formula & symmetry & theory & remark & result & expt. \\
\hline
Ca2AsN & I4/mmm & DFT (r2SCAN) & - & cell volume per atom 21.6 Å³ per atom & - \\
Ni6V2O9 & P-31c, no. 163 & PBE0 & - & calculated lowest direct bandgap 3.73 eV; calculated density 6.10 g/cc; formation energy with respect to competing phases 44 meV/atom & - \\
ZnSi7AsP & R3m & r2SCAN+rVV10 & - & cell volume per atom 20.2 Å³ per atom & - \\
scheelite-type SrMoO4 & I41/a & DFT (r2SCAN) & - & formation energy per atom -2.77 eV/atom & formation enthalpy -1549 kJ/mol (298 K, Kubaschewski's thermochemical tables) \\
W5Si3 & P4/nmm & DFT (r2SCAN) & - & cell volume per atom 14.5 Å³ per atom & - \\
Bi2(TeO3)2IBr & P2_1/c, no. 14 & hybrid DFT (HSE06) & - & calculated lowest direct bandgap 3.50 eV; calculated SOC-corrected band gap 2.97 eV; calculated density 6.19 g/cc; formation energy with respect to competing phases 4 meV/atom & - \\
CuTaO3(20-1) slab & C2/m, no. 12 & r2SCAN+U+rVV10 & perhaps lowered by a distortion & surface formation energy 0.89 J/m² & - \\
Mg3Si4O10F2(110) slab & Cc, no. 9 & r2SCAN+rVV10 & perhaps lowered by a distortion & surface formation energy 2.06 J/m² & - \\
ZnInO(PO4) & P2_12_12_1, no. 19 & r2SCAN+rVV10 & - & calculated density 5.08 g/cc; atomization energy per atom 4.90 eV/atom & - \\
Ag2Hg2SiSe3S2 & C2, no. 5 & evGW0 & - & calculated VBM–CBM gap 1.34 eV & - \\
MgZnAl4O8 & Pmma & an optimally tuned hybrid (PBE-based, with a spin-orbit correction) & - & excess of the minimum direct energy gap over E_g as predicted by the optimally tuned hybrid 0.02 eV & - \\
TlGaO3 & Pnma, no. 62 & DFT (r2SCAN) & - & compression modulus 188 GPa & - \\
Lu15TaW7TcO48 & P1, no. 1 & DFT (r2SCAN) & - & maximum on-site magnetic moment 1.71 Bohr magnetons & - \\
TlHoSe2 & R-3m, no. 166 & HSE06+D3 & - & formation energy per atom -1.57 eV/atom & - \\
KGdCuWO6 & P2_1/m, no. 11 & hybrid DFT (HSE06) & - & cell volume per atom 13.4 Å³ per atom & - \\
WAlGe(11-21) slab & P3_212, no. 153 & DFT (r2SCAN) & - & surface formation energy 1.89 J/m² & - \\